r²SCAN gives LaInTiO5 [#62] a V/N of 13.9 Å3/atom.
Experimentally, TlInTe2 (I4/mcm) has a volume of 32.38 Å³/atom (diffraction). r2SCAN+rVV10 predicts that TlSe-type TlInTe2 has a V/N of 32.8 Å3/atom.
r²SCAN predicts that La2Ga3 [#63] has a V/N of 25.6 Å3/atom.
r2SCAN+rVV10 gives Ba2SrGe2Si2Se [Ima2] a V/N of 29.2 Å3/atom.
r²SCAN gives Sr2NF [R-3m] a V/N of 18.8 Å3/atom.
r²SCAN gives Li5Hf13N16 [#6] a V/N of 11.0 Å3/atom.
r2SCAN+U gives Ni3CoO4 [#65] a V/N of 9.3 Å3/atom.
r2SCAN+rVV10 gives Li2CdS2 [#33] a V/N of 18.7 Å3/atom.